Computed values

Crystal & Case & experiment & Functional & Remark & Result \\
\hline
polar orthorhombic (Pca21) ZrO2 with Ba on 3.12% of the cation sites and compensating vacancies on 1.56% of the O sites & (111) film at -2% biaxial strain, one quasi-random Zr31BaO63 cell, uniform polarization reversal with oxygen crossing the cation planes, through Pbcm & - & HSE06 on r²SCAN+rVV10 geometries & - & calculated bandgap (at the transition state) 5.02 eV \\
antipolar orthorhombic Pbca Hf0.5Zr0.5O2 with a lead cation fraction of 6.25% and a compensating oxygen-vacancy concentration of 3.12% of O sites & stress-free, one quasi-random Hf15Zr15Pb2O62 cell & - & HSE06 on r²SCAN+rVV10 geometries & not checked against measurements & calculated bandgap (counting any defect levels) 4.14 eV \\
a 5-layer stack of WSe2 in AbA BcB CbC AcA CaC stacking & sites lettered from the bottom, anions in capitals & - & HSE06 on r²SCAN+rVV10 geometries & not checked against measurements & calculated bandgap 1.62 eV \\
the 180° domain wall on (100) in polar orthorhombic (Pca21) ZrO2 & with the tetragonal pattern kept and the polar layers in register, strained across the polar axis by +3% along a and 0% along b & - & HSE06 on r²SCAN+rVV10 geometries & not checked against measurements & calculated bandgap (of a single domain, on the supercell's k-mesh) 5.47 eV; calculated bandgap (with the walls, on the supercell's k-mesh) 5.52 eV; valence band maximum relative to that of a single domain -0.01 eV; ΔE_c relative to a single domain 0.04 eV \\
polar orthorhombic (Pca21) Hf0.5Zr0.5O2 with Gd on 6.25% of the cation sites and F on 3.12% of the anion sites & stress-free, one quasi-random Hf15Zr15Gd2O62F2 cell, lowest unconstrained path found for polarization reversal in 32 formula units & - & HSE06 on r²SCAN+rVV10 geometries & 4f levels left out & calculated bandgap (at the transition state) 5.75 eV \\
polar orthorhombic (Pca21) HfO2 with Ce on 6.25% of the cation sites & (111) film at +3% biaxial strain, one quasi-random Hf30Ce2O64 cell, uniform polarization reversal with the polar and spacer layers swapping roles & - & HSE06 on r²SCAN+rVV10 geometries & - & calculated bandgap (at the transition state) 4.07 eV \\
Pca2₁ ZrO2 with Ce on 12.5% of cation sites, the dopants filling neighbouring cation planes one after another along a & stress-free, Zr28Ce4O64 cell & - & HSE06 on r²SCAN+rVV10 geometries & not checked against measurements & calculated bandgap (counting any defect levels) 3.85 eV \\
monoclinic (P21/c) Hf0.5Zr0.5O2 & clamped to the polar phase's (011) plane at +3% biaxial strain, in its own lowest orientation, one quasi-random Hf16Zr16O64 cell & - & DFT (LDA) & not checked against measurements & calculated bandgap 3.88 eV \\
wurtzite ZnO with Be on 8.33% of the cation sites & (0001) film at +2% biaxial strain, one quasi-random Zn44Be4O48 cell & - & r²SCAN+rVV10 & the same calculation in HSE06 missed its lab check & calculated bandgap (counting any defect levels) 1.48 eV \\
ZrO2 with the monoclinic P21/c structure and 12.5% cationic substitution by Ti & clamped to the polar phase's (111) plane at -2% biaxial strain, in its own lowest orientation, one quasi-random Zr28Ti4O64 cell & - & DFT-PBEsol & not checked against measurements; the monoclinic phase is strongly distorted & calculated bandgap (counting any defect levels) 3.21 eV \\
CdI2-type cobalt bromide & - & CoBr2 (P-3m1): band gap 3.0 eV (film, 1 layer, scanning tunnelling spectroscopy) & RPBE//rev-vdW-DF2 & open d shells are described poorly without a U; on a k-mesh that can miss the band edges & calculated bandgap 0.53 eV \\
rock salt-type Al0.83Sc0.17N:In (12.5% of cations) & stress-free, one quasi-random Al34Sc8In6N48 cell & - & HSE06 on r²SCAN+rVV10 geometries & this method missed its lab check & calculated bandgap (counting any defect levels) 3.53 eV \\
0°-aligned BN/BN bilayer (bottom layer Ab, top layer Bc) & at +4% biaxial strain, sites lettered from the bottom, anions in capitals & - & HSE06 on r²SCAN+rVV10 geometries & not checked against measurements & calculated bandgap 5.57 eV \\
P21/c Hf0.5Zr0.5O2 with 6.25% of the cations replaced by Y and 6.25% by Ta & stress-free, one quasi-random Hf14Zr14Y2Ta2O64 cell & - & HSE06 on r²SCAN+rVV10 geometries & not checked against measurements & calculated bandgap (counting any defect levels) 5.14 eV \\
TiO2:Y,F (rutile, 2 Y_Ti + 2 F_O in 8 f.u.) & lowest arrangement found, stress-free, space group P1 & - & HSE06 on r²SCAN+rVV10 geometries & not checked against measurements; the rutile cell is partly reconstructed & calculated bandgap 4.32 eV \\
wurtzite Al0.75Sc0.25N with Zn on 2.08% of the cation sites and Si on 2.08% of the cation sites & stress-free, one quasi-random Al34Sc12SiZnN48 cell, uniform polarization reversal through the layered hexagonal structure & - & HSE06 on r²SCAN+rVV10 geometries & - & calculated bandgap (at the transition state) 3.21 eV \\
calcium-doped o-HfO2 (Pbcn), dopant content 3.12% of cation sites, compensating oxygen-vacancy content 1.56% of oxygen sites & stress-free, one quasi-random Hf31CaO63 cell & - & DFT-r2SCAN & not checked against measurements & calculated bandgap (counting any defect levels) 4.21 eV \\
monoclinic (P21/c) ZrO2 with Y on 6.25% of the cation sites and compensating vacancies on 1.56% of the O sites & clamped to the polar phase's (001) plane at -1% biaxial strain, in its own lowest orientation, one quasi-random Zr30Y2O63 cell & - & DFT-PBEsol & not checked against measurements & calculated bandgap (counting any defect levels) 3.65 eV \\
polar Pca2₁ phase of HfO2 with 3.12 cat.% Sr and compensating vacancies on 1.56% of O sites & (111) film at 0% biaxial strain, one quasi-random Hf31SrO63 cell & - & DFT-r2SCAN & not checked against measurements & calculated bandgap (counting any defect levels) 4.21 eV \\
antipolar orthorhombic Pbca Hf0.5Zr0.5O2 with a magnesium cation fraction of 3.12% and a compensating oxygen-vacancy concentration of 1.56% of O sites & clamped to the polar phase's (111) plane at 0% biaxial strain, in its own lowest orientation, one quasi-random Zr16Hf15MgO63 cell & - & DFT-r2SCAN & not checked against measurements & calculated bandgap (counting any defect levels) 4.32 eV \\
polar Pca2₁ phase of HfO2 with 3.12 cat.% Mg and compensating vacancies on 1.56% of O sites & (111) film at -2% biaxial strain, one quasi-random Hf31MgO63 cell, uniform polarization reversal with the polar and spacer layers swapping roles & - & HSE06 on r²SCAN+rVV10 geometries & - & calculated bandgap (at the transition state) 5.70 eV \\
wurtzite-type GaN with lutetium substituted on 50% of the cation sites & stress-free, one quasi-random Ga24Lu24N48 cell & - & DFT-HSE06 & this method missed its lab check & calculated bandgap (counting any defect levels) 3.11 eV \\
Ba-doped monoclinic ZrO2 (P21/c) with Ba on 6.25% of cation sites and charge-compensating vacancies on 3.12% of O sites & stress-free, one quasi-random Zr30Ba2O62 cell & - & DFT-r2SCAN & not checked against measurements & calculated bandgap (counting any defect levels) 4.18 eV \\
wurtzite-type Al0.75Sc0.25N with lanthanum substituted on 8.33% of the cation sites & (0001) film at -3% biaxial strain, one quasi-random Al32Sc12La4N48 cell & - & HSE06 on r²SCAN+rVV10 geometries & this method missed its lab check & calculated bandgap (counting any defect levels) 3.84 eV \\